Calculated properties

At the r2SCAN+SOC level, a neutral phosphorus vacancy defect (VP) (4-fold site) in trigonal Ba3Cu4P4 (P-3m1) (33-atom cell, from the pure elements) (remark: doubtful: it includes the strain energy of another functional's geometry) shows a formation energy E_f of 0.52 eV.
At the PBEsol level, a (001) slab of tetragonal ZrFe4Si2 (P4_2/mnm) (3.7 Å film) shows a computed bandgap of 0.00 eV.
At the PBEsol level, a (11-20) slab of hexagonal ordered Ba0.75Sr0.25 (P-6m2) (4.3 Å film) shows a work function Φ of 2.39 eV.
According to HSE06, monoclinic ordered In0.6Al0.4Sb (Cm) has a computed maximum bandgap in the neighbourhood of the Fermi energy of 0.902 eV and a computed HOMO-LUMO gap of 0.902 eV.
At the r2SCAN level, a (110) slab of tetragonal ScPtCu (I4mm) (9.5 Å film) shows a mean nearest-neighbor separation of 2.662 angstrom, a film thickness t from the outermost nuclear positions of 7.327 angstrom and a shortest interatomic distance of 2.611 angstrom.
According to LDA, a (110) slab of tetragonal InBN2 (I-42d) (4.8 Å film) has an IP of 5.01 eV.
According to OFR2, monoclinic Co3TlInO8 (Cm) has a DOS within ~0.4 eV of E_F of 0.608 states/eV per atom, a spin polarization P close to the Fermi level of -31.49 % and a largest single-site spin moment (m_max) of 0.322 Bohr magnetons.
According to r2SCAN+SOC, hexagonal Sc2Ni12P7 (P-6) has a DOS within ~0.4 eV of E_F of 0.509 states/eV per atom.
According to HSE06, a (100) slab of orthorhombic CaHOF (Pmn2_1) (5.3 Å film) has a surface formation energy of 0.85 J/m2.
According to PBEsol, a (100) slab of monoclinic ordered Hf0.4Zr0.6C (C2/m) (19.0 Å film) has a surface formation energy of 4.00 J/m2.
According to rev-vdW-DF2, a neutral Ga vacancy (site 3 of 8) in Ga8P3As4Sb (Pm) (32-atom cell, from the pure elements) (remark: doubtful: it includes the strain energy of another functional's geometry) has a formation energy E_f of 2.04 eV.
According to OFR2, hexagonal Hf6PtP2 (P-62m) (remark: doubtful: it includes the strain energy of another functional's geometry) has a heat of formation of -0.89 eV per atom.
At the vdW-DF-cx level, a (110) slab of cubic CrMnIrSi (F-43m) (4.1 Å film) shows a DOS within ~0.2 eV of E_F of 0.950 states/eV per atom, a spin polarization P close to the Fermi level of 5.37 % and a largest single-site spin moment (m_max) of 4.030 Bohr magnetons.
At the r2SCAN level, a (11-20) slab of rhombohedral CdAl4As4Se (R3m) (6.1 Å film) shows an E_vac − E_CBM of 4.73 eV.
According to PBEsol, substitutional oxygen on the fluorine site (OF) in rhombohedral SrMnF6 (R-3m) (1 in 24) has a ΔE_sub of 2.67 eV.
At the MACE-MPA-0 (machine-learned potential) level, monoclinic Pd3PtSi8 (C2/m) shows a volume of 16.2 Å³ per atom.
At the r2SCAN level, a neutral calcium vacancy defect (VCa) in tetragonal SrCa2Au (P4/mmm) (32-atom cell, from the pure elements) shows a formation energy E_f of 1.43 eV.
At the WC level, neutral nitrogen in an interstitial position (N_i) in cubic Ni3Sb (Pm-3n) (32-atom cell, Ni-rich) (remark: doubtful: it includes the strain energy of another functional's geometry) shows a formation energy E_f of 1.03 eV.
According to r2SCAN, a (110) slab of tetragonal RhPd5 (P4/mmm) (3.9 Å film) has a surface formation energy of 1.86 J/m2.
At the HSE06 level, substitutional radium on the cesium site (RaCs) in cubic Cs2KMoF6 (Fm-3m) (1 in 6) (remark: doubtful: the cell's symmetry or starting geometry may have kept it from a lower structure) shows a ΔE_sub of 1.31 eV.
According to r2SCAN, a neutral Zn-on-Ni antisite (site 5 of 5) in TaNi14Zn (P4/mmm) (32-atom cell) has a mean radial displacement of the defect's first coordination shell (positive outward) of 0.023 angstrom and a maximum displacement of a host atom from its unrelaxed position of 0.078 angstrom.
According to HISS, hexagonal SrAu4Zn6 (P-6m2) has a DOS within ~0.4 eV of E_F of 0.315 states/eV per atom.
According to r2SCAN, P substituting for Ge (next to 2 Ge and 2 Sn) in SnGe (P-4m2) (1 in 16) has an a of 4.343 angstrom, a length of lattice vector c of 12.23 angstrom, a mean dopant-site bond length (CN = 4) of 2.565 angstrom and a volume change per atom of -0.057 %.
According to PET-MAD-S 1.6 (machine-learned potential), rhombohedral strontium hexafluorogermanate (R-3m) has an elastic tensor component C44 of 27.59 GPa, a polycrystalline Poisson's ratio ν (Hill average) of 0.327, a polycrystalline longitudinal sound velocity of 4.690 km s⁻¹, a shear sound speed (polycrystalline) of 2.378 km s⁻¹ and a Debye temperature from elastic constants of 342.8 K.
When undoped SiO2 (phase not stated) is measured, the band gap is 9.0 eV (indirect). At the LDA level, substitutional bismuth on the silicon site (BiSi) (site 2 of 2) in coesite (silicon dioxide) (1 in 8) shows a computed maximum bandgap in the neighbourhood of the Fermi energy of 3.957 eV and a computed HOMO-LUMO gap of 0.200 eV.
According to r2SCAN+D3(BJ), Ca substituting for Rb in CsRbOsO4 (I-4) (1 in 4) has a ΔE_sub of -1.55 eV.
According to HSE06, a (100) slab of orthorhombic KCO2H (Cmcm) (11.7 Å film) has a surface formation energy of 0.24 J/m2.
At the r2SCAN level, AgBr3 (R-3m) shows a volume of 31.3 Å³ per atom.
Experimentally, Ge (Fd-3m) has a bulk modulus of 77 GPa (diamond cubic). According to GFN1-xTB (tight binding), α-germanium has a K_0 of 69 GPa.
According to MS1, the neutral gallium self-interstitial (Ga_i) in orthorhombic SrGa2B2O7 (Cmcm) (48-atom cell) has a total spin moment m_s of the cell of 1 Bohr magnetons and a largest single-site spin moment (m_max) of 0.255 Bohr magnetons.
According to GAM, substitutional indium on the germanium site (InGe) (site 4 of 5) in monoclinic ordered Sn0.1Ge0.9 (Cm) (1 in 27) (remark: doubtful: it includes the strain energy of another functional's geometry) has a ΔE_sub of 0.89 eV.
At the PBEsol level, a (11-20) slab of rhombohedral Ti2In2N (R-3m) (9.4 Å film) shows a work function Φ of 3.71 eV.